## Ca3ZnO4 in P4/mmm
DD-r2SCANH with spin-orbit coupling results
computed bandgap: 5.20 eV

## Hf1 S3 in P21/m, no. 11
HSE06+D3 results
computed bandgap: 1.88 eV
experiment: optical gap = 2.8 eV (ZrSe3 type, optical absorption)

## antiperovskite Co3SnC
OFR2 results
computed bandgap: 0.00 eV

## DyVO4 in I41/amd
r2SCAN+rVV10 results
remark: 4f levels left out
computed bandgap: 3.33 eV
experiment: band gap = 3.72 eV (powder, diffuse reflectance)